First-principles data

- Sr-Pd-In-Sn compound SrPd2InSn (P4/nmm, #129), (1 0 0) face, 9.3 Å film: DFT-HSE06 computed band gap 0.0 eV
- Au-In-Sn compound Au8InSn2 (C2/m, #12), (0 0 1) face, 6.4 Å film: DFT-HSE06 near-Fermi-level density of states (DOS, window half-width ≈ 0.2 eV) 0.321 states/eV per atom
- C6 Mo1 Si4 W1 (P3m1, #156), Al substitutional on Si (site 1 of 4), 1 in 16: DFT-r2SCAN near-Fermi-level density of states (DOS, window half-width ≈ 0.4 eV) 0.275 states/eV per atom
- chalcopyrite-type ZnGeP2, Ag substitutional on Zn, 1 in 10: DFT-r2SCAN cell parameter a 5.471 Å, c lattice constant 10.70 Å, average distance from the dopant site to its 4 nearest neighbors 2.431 Å, lattice volume change on a per-atom basis 0.561 %
- Ni3Si (Pm-3m), Ti substituting for Ni, 1 in 24: DFT-HSE06 ΔE_sub -0.3 eV
- SiSb2Te4 (R-3m), sheet, 1 layer: rev-vdW-DF2 computed minimum direct energy gap 0.675 eV
- cubic perovskite SrFeO3 (Pm-3m): r2SCAN-L largest atomic spin magnetic moment 2.978 μB; vs measured: ordered moment = 2.96 μB (for Fe, at 2 K, by neutron diffraction, on a single crystal)
- TaNbMo5P7 (tantalum niobium molybdenum phosphide) (P3m1, #156), neutral vacant Mo site (site 2 of 5), 42-atom cell: DFT-r2SCAN near-Fermi-level density of states (DOS, window half-width ≈ 0.4 eV) 0.398 states/eV per atom
- ordered Sn0.6Ge0.2Si0.2 (Cm, #8), neutral antisite Ge on the Sn sublattice (site 5 of 6), 30-atom cell, from the pure elements: PET-OMAD-S (machine-learned potential) formation energy E_f 0.1 eV
- La1 O1 S1 (Cmce, #64), Cl substitutional on S, 8.33% Cl: DFT-PBEsol (remark: doubtful: the moment doesn't fit the electron count, so bands are partly filled on this k-mesh) total magnetization of the cell 0.820 μB, largest atomic spin magnetic moment 0.259 μB
- SrCaRuH6 (strontium calcium ruthenium hydride) (F-43m, #216): WC V/N 11 A^3/atom
- Mo, thin (001)-oriented layer, about 8 Å thick, with W for the outermost Mo: vdW-DF3-opt2 near-Fermi-level density of states (DOS, window half-width ≈ 0.2 eV) 0.913 states/eV per atom
- Sn3Si5C4Ge4 (Cm): PET-MAD-S 1.6 (machine-learned potential) E_form 0.3 eV/atom
- YAg2Si2 (yttrium silver silicide) (I4/mmm, #139): vdW-DF2 near-Fermi-level density of states (DOS, window half-width ≈ 0.4 eV) 0.244 states/eV per atom
- Ge1 Ni1 Pt5 Si2(0 1 0) surface (Amm2, #38), 17.3 Å film: DFT-r2SCAN E_surf 1.6 J/m²
- Ba-Mg-Cu compound BaMgCu (P4/nmm, #129), (1 0 1) face, 7.8 Å film: SG4 near-Fermi-level density of states (DOS, window half-width ≈ 0.2 eV) 0.741 states/eV per atom
- H2 Sr2 Te1 (I4/mmm, #139), Se substitutional on Te, 1 in 9: r2SCAN+SOC computed largest energy gap near the Fermi level 2.048 eV, computed occupied-unoccupied gap 2.048 eV
- Mn-Fe-Ni compound MnFe2Ni (R-3m, #166), (11-20) face, 3.6 Å film: DFT-HSE06 computed band gap 0.0 eV
- Se2 Te4 W3 (P-6m2, #187), Sb substitutional on Se, 1 in 8: rVV10 ΔE_sub 1.7 eV
- Zr-Co-Ga compound Zr5Co2Ga (I4/mcm, #140): MS-PBEl near-Fermi-level density of states (DOS, window half-width ≈ 0.4 eV) 1.121 states/eV per atom
- Cl1 Fe1 O4 W1 (P4/nmm, #129), 2D sheet, 1 layer: HISS (remark: not the ground state) E_vac − E_VBM 9.8 eV
- Y-Zn compound Y5Zn (P4/mmm, #123), (1 0 1) face, 10.2 Å film: PET-OMAD-S (machine-learned potential) E_surf 1.1 J/m²
- Mg2SiO4 (Cmc21), Co substituting for Si, 1 in 10: DFT-r2SCAN (remark: doubtful: the cell isn't fully relaxed) total magnetization of the cell 1 μB, largest atomic spin magnetic moment 0.849 μB
- CaV2O5 (calcium vanadium oxide) (P21/m, #11), Hf substitutional on Ca, 1 in 4: vdW-DF-cx (remark: doubtful: it includes the strain energy of another functional's geometry) ΔE_sub 1.1 eV